Computed values

NiAs-type SnPt (space group P6_3/mmc, No. 194)
functional: AM05
lattice constant a: 4.118 Å
unit-cell parameter c: 5.429 Å
observed: a = 4.1, c = 5.432 Å (niggliite)

cubic Laves phase Fe2Zr
functional: PBE+D3
enthalpy of formation: -0.3 eV per atom
observed: formation enthalpy = -75 kJ/mol, or -0.26 eV/atom

ordered Ba0.5Sr0.5TiO3 (space group Fm-3m, No. 225)
functional: BLYP
calculated direct band gap: 1.77 eV
observed: Ba0.5Sr0.5TiO3 (alloy, Pm-3m): smallest direct gap = 3.96 eV (film, optical transmittance)

TmZn intermetallic (space group Pm-3m, No. 221)
functional: revTPSS
bulk modulus B_0: 72 GPa
observed: bulk modulus = 70.7 GPa (300 K)

tellurobismuthite (bismuth telluride)
functional: LAK
lattice constant a: 4.536 Å
unit-cell parameter c: 33.020 Å
observed: a = 4.383, c = 30.487 Å (tellurobismuthite, hexagonal axes)

FeCr2O4 (space group Fd-3m)
functional: MS2
enthalpy of formation: -2.0 eV per atom
observed: formation enthalpy = -1407.2 kJ/mol

spinel CdCr2O4 (space group Fd-3m)
functional: PBE
remark: the highest polar mode's
frequency of the q = 0 transverse optical mode: 558 cm⁻¹

potassium fluoride (space group Fm-3m, No. 225)
functional: r²SCAN+rVV10
elastic stiffness constant C33: 85.6 GPa
elastic stiffness constant C44: 11.7 GPa
elastic stiffness constant C66: 11.7 GPa
observed: C44 = 12.8 GPa (rock salt, single crystal)

Ag8GeS6 (space group Pna2_1, No. 33)
functional: HSE06+D3
lattice constant a: 14.967 Å
unit-cell parameter b: 7.348 Å
unit-cell parameter c: 10.432 Å
observed: a = 15.149, b = 7.476, c = 10.589 Å (diffraction, on the paper's own axes)

B2 ZrRu (space group Pm-3m)
functional: revTPSS
V/N: 17 Å³ per atom
observed: volume = 17.16 Å³/atom (diffraction)

NiSO4·H2O (space group C2/c, No. 15)
functional: r²SCAN+rVV10
bulk modulus B_0: 74 GPa
observed: bulk modulus = 60 GPa (monoclinic kieserite type (alpha), high-pressure crystallography)

lanthanum rhodate (space group Pnma, No. 62)
functional: PBE+D3
enthalpy of formation: -2.2 eV per atom

AlB2-type CrB2 (space group P6/mmm)
functional: r2SCAN
longitudinal sound velocity: 9.71 km/s
transverse acoustic velocity: 6.16 km/s
Debye temperature θ_D: 1005 K
observed: Debye temperature = 570 K (calorimetric, low temperature, acoustic modes only convention, low-temperature heat capacity)

Pb2NbO8Se2Cl (space group P2_1, No. 4)
functional: r²SCANh
calculated band gap: 3.5 eV
observed: Pb2NbO8Se2Cl (monoclinic): band gap = 3.67 eV

mercurous sulfate (space group P2/c, No. 13)
functional: r2SCAN
lattice constant a: 6.339 Å
unit-cell parameter b: 4.453 Å
unit-cell parameter c: 8.402 Å
beta: 92.22 degrees
observed: a = 6.277, b = 4.429, c = 8.36 Å (single crystal, 295 K, single-crystal X-ray diffraction, on the paper's own axes)

CdI2-type TiCl2 (space group P-3m1)
functional: PBEsol
V/N: 20 Å³ per atom

CuCdSe2O6 (space group P2_1/c, No. 14)
functional: B3LYP
V/N: 16 Å³ per atom
observed: volume = 14.13 Å³/atom (293 K, diffraction)

lanthanum silicide La3Si2 (space group P4/mbm, No. 127)
functional: LAK
lattice constant a: 8.034 Å
unit-cell parameter c: 4.558 Å
observed: a = 7.87, c = 4.5 Å

A15 IrCr3
functional: optB86b-vdW
longitudinal sound velocity: 5.65 km/s
transverse acoustic velocity: 3.03 km/s
Debye temperature θ_D: 433 K
observed: Debye temperature = 449 K (A15)

cubic antiperovskite Ni3MgC
functional: optB88-vdW
magnetization M: 0.0 μB per atom

chalcopyrite copper gallium telluride, structure from r2SCAN with the rVV10 vdW correction
functional: GLLB-SC
calculated band gap: 1.0 eV
observed: band gap = 1.2 eV (chalcopyrite, 300 K)

layered perovskite lanthanum dititanate (space group P2_1, No. 4)
functional: AM05
lattice constant a: 7.732 Å
unit-cell parameter b: 5.526 Å
unit-cell parameter c: 13.061 Å
beta: 98.55 degrees
observed: a = 7.81, b = 5.55, c = 13.02 Å (X-ray diffraction, on the paper's own axes)

cubic potassium tantalate
functional: LAK
calculated direct band gap: 3.52 eV
observed: smallest direct gap = 4.15 eV (295 K, spectroscopic ellipsometry)

zero-dimensional perovskite tetracesium lead hexabromide
functional: optB88-vdW
remark: without LO-TO splitting
highest optical phonon frequency at Γ: 122 cm⁻¹
observed: Cs4PbBr6 (R-3c): highest zone-centre phonon = 126 cm⁻¹ (film, Raman spectroscopy)

calcium manganese oxide CaMn2O4 (space group Pbcm, No. 57)
functional: B3LYP
V/N: 11 Å³ per atom
observed: volume = 10.89 Å³/atom (293 K, diffraction)

Ni3P (space group I-4)
functional: revPBE+D3
μ_spin(Ni): 0.00 Bohr magnetons

B19 PtTi (space group Pmma, No. 51)
functional: RPBE
magnetization M: 0.0 μB per atom

beryllium telluride (space group F-43m, No. 216)
functional: LDA
elastic stiffness constant C33: 105 GPa
elastic stiffness constant C44: 53.2 GPa
elastic stiffness constant C66: 53.2 GPa

stannite Cu2CdSnSe4 (space group I-42m), on the r2SCAN structure
functional: HSE06
calculated direct band gap: 0.61 eV
observed: band gap = 0.96 eV

K3Cr2P3S12 (space group P21/c)
functional: PBE0
remark: it relaxed far from the starting structure
enthalpy of formation: -0.9 eV per atom

C15 ZrCo2 (space group Fd-3m)
functional: r²SCAN+rVV10
V/N: 14 Å³ per atom
observed: volume = 13.89 Å³/atom (diffraction)

alpha-tellurium dioxide (space group P4_12_12, No. 92)
functional: r²SCAN0
enthalpy of formation: -1.0 eV per atom
observed: formation enthalpy = -77.1 kcal/mol (298 K)